Computed values

HSE06, as a correction to r2SCAN+rVV10 predicts that a (110) slab of ordered CdTe0.5Se0.25S0.25 (I-4) (against: CdTe) has an ionization energy (HSE06) of 5.99 eV and a HSE06 electron affinity of 4.44 eV.
r2SCAN+U predicts that CuAl8W7O32 (C2) (remark: the magnetic order is undecided) has a magnetization M of 0.02 μB/atom.
r2SCAN+rVV10 gives Nb3Se4S2 (C2/m) a V/N of 21.3 Å3/atom.
r2SCAN meta-GGA gives Mg5Nb5O17 (Pnnm) a ρ of 4.34 g/cm³, a decomposition energy ΔEd (compound minus competing phases) of 232 meV atom⁻¹, a cohesive energy of the solid of 6.05 eV per atom and a total DOS at the Fermi energy of 0.11 per eV per atom.
DD-RSH-CAM with spin-orbit coupling predicts that ordered In0.5GaAl0.5O3 (C2/c) has a calculated VBM–CBM gap of 5.38 eV.
r2SCAN meta-GGA predicts that ordered Mg0.25Zn0.75Se (P-43m) has a vertical energy gap from the conduction band edge to the next band up of 1.35 eV, a minimum energy spacing between the highest and second-highest valence bands near the band edge of 0.00 eV, a smallest principal effective mass of holes of 0.80 m_0, a mh* along the heaviest direction of 0.80 m_0, a depth of the highest opposite-spin valence state below the valence band maximum of 0.00 eV and an energy separation between the highest and second-highest valence bands at the VBM k-point of 0.00 eV.
the study of a defect (r2SCAN+rVV10, against HSE06's band edges) gives a C-on-P substitution in AgP15 (P-1) a mid-gap defect formation energy in the most favourable chemical-potential limit of 1.96 eV.
r2SCAN+rVV10 predicts that BiCd24Be7Se32 (P-43m) has a calculated VBM–CBM gap of 0.00 eV.
r2SCAN+U gives Sr8Y3Cu8CrNb4O32 (Cm) a ρ of 5.81 g/cm³.
the filling of voids (r2SCAN) predicts that β-magnesium arsenide (P-3m1) (element: H) has a moles of H atoms taken up per mole of host formula units of 6.
r2SCAN meta-GGA gives TlAsO3 (R-3) a magnetization M of 0.00 μB/atom.
r2SCAN meta-GGA gives Yb4Ni2C5 (Pmm2) a ρ of 9.53 g/cm³, a decomposition energy ΔEd (compound minus competing phases) of 49 meV atom⁻¹, a cohesive energy of the solid of 5.34 eV per atom and a total DOS at the Fermi energy of 1.41 per eV per atom.
r2SCAN+rVV10 gives RbCdBr3 (Pnma) a rigidity modulus of 11 GPa and a Young's modulus of 28 GPa.
DFT (PBEsol) predicts that monoclinic Nb6C5 (compare: mixture) has a PBEsol equilibrium volume of 11.95 Å3/atom and an E_form at the PBEsol level of -0.687 eV per atom. When Nb6C5 (C2/m) is measured, the volume is 12.00 Å³/atom (diffraction).
r2SCAN meta-GGA gives Mn5Ga (Cmmm) a heat of formation of -0.10 eV per atom.
r2SCAN meta-GGA gives Co3RuO8 (Immm) a heat of formation of -1.16 eV per atom.
r2SCAN meta-GGA gives Cu2CdSiTe2Se2 (C2) a magnetization M of 0.00 μB/atom.
a search for surface states (r2SCAN) predicts that zinc-blende magnesium selenide (F-43m) has a calculated extension of empty surface states into the gap from the conduction band edge of 0.00 eV, a calculated intrusion of filled surface bands into the bulk gap of 0.07 eV and a calculated total in-gap energy width of surface states of 0.07 eV.
the study of a defect (r2SCAN, against HSE06's band edges) predicts that interstitial Au in MgB9N (R-3m) has a mid-gap defect formation energy in the most favourable chemical-potential limit of 5.60 eV and an interstitial formation energy at mid-gap (elemental reference) of 5.60 eV.
r2SCAN meta-GGA predicts that a (010) slab of Sc2W3Si4 (Pnma) has a surface energy σ of 1.97 J/m2.
the study of adsorption in HSE06+D4 (starting from r2SCAN's structures) gives a (111) slab of NbWB (Cmcm) a hydrogen adsorption energy E_ads at the HSE06-D4 level of -1.28 eV.
r2SCAN+U ΔSCF, scaled to measurement gives double perovskite Sr2YSbO6 an estimated energy of the first Ce³⁺ 4f–5d absorption band of 2.91 eV.
r2SCAN+rVV10 predicts that TlSc3N2 (P6_3/mmc) has a rigidity modulus of 93 GPa and a Young's modulus of 227 GPa.
DFT (PBEsol) gives a (110) slab of Ta4W (I4/m) a surface energy σ of 2.91 J/m2.
HSE06 hybrid DFT predicts that CsVN2 (Fd-3m) has a calculated VBM–CBM gap of 1.26 eV.
r2SCAN meta-GGA predicts that La11Y12SbO24(O2)12 (Cm) has a ρ of 5.70 g/cm³, a decomposition energy ΔEd (compound minus competing phases) of 82 meV atom⁻¹ and a cohesive energy of the solid of 6.28 eV per atom.
HSE06 hybrid DFT predicts that CdAl4Sb4S (Cm) has a calculated VBM–CBM gap of 0.06 eV.
HSE06 hybrid DFT gives MgZnSnO4 (P4_122) a magnetization M of 0.00 μB/atom.
G0W0 from r2SCAN, before the exciton gives YAlGeO5 (Pbam) a calculated G0W0 band gap without excitonic effects of 6.89 eV.
r2SCAN+rVV10 gives Zr3Zn5 (P4/mmm) a magnetization M of 0.00 μB/atom.
r2SCAN meta-GGA gives HfMoN2 (Pmmn) a ρ of 11.73 g/cm³, a decomposition energy ΔEd (compound minus competing phases) of 96 meV atom⁻¹, a cohesive energy of the solid of 6.57 eV per atom and a total DOS at the Fermi energy of 0.13 per eV per atom.
r2SCAN+rVV10 predicts that SrPdF5 (C2/c) has a magnetization M of 0.00 μB/atom.